{"compound": "Na2Li2TiO4", "space_group": "C2/m", "system": "using the Na2Li2HfO4 cell parameters", "method": "HSE06", "calculated direct gap Eg,dir [eV]": 4.284}
{"compound": "AlB2N2P", "space_group": "I-4m2", "system": "P = 20 GPa", "method": "HSE06", "calculated direct gap Eg,dir [eV]": 2.157}
{"compound": "ZnC4H4Se4", "space_group": "C2", "method": "HSE12", "calculated direct gap Eg,dir [eV]": 2.909}
{"compound": "BaAl2O4", "space_group": "P6322", "system": "+0.75% uniaxial strain along [1-100]", "method": "B3LYP+SOC", "calculated direct gap Eg,dir [eV]": 6.000, "strain energy Es [meV per atom]": 0.308, "σ_uniaxial (tensile > 0) [GPa]": 0.861, "expt.": "unstrained BaAl2O4 (P63): band gap = 5.8 eV (approximate)"}
{"compound": "SiO2 (silica)", "space_group": "P6322", "method": "DD-PBE0", "calculated direct gap Eg,dir [eV]": 10.50, "expt.": "SiO2 (P42/mnm): optical gap = 8.75 eV (single crystal, 290 K, optical absorption threshold)"}
{"compound": "Zn4Si3GeN8", "space_group": "P1", "system": "at 3 GPa", "method": "PBE0", "calculated direct gap Eg,dir [eV]": 5.468}
{"compound": "InBr (indium(I) bromide)", "space_group": "Fm-3m", "method": "DSH", "calculated direct gap Eg,dir [eV]": 2.106, "expt.": "InBr (Cmcm): smallest direct gap = 2.33 eV (2 K, polarised reflection)"}
{"compound": "Ga2AlP2As", "space_group": "Cm", "system": "under uniaxial strain of +1.6% in the [100] direction, other dimensions fixed", "method": "DD-PBE0", "calculated direct gap Eg,dir [eV]": 1.871}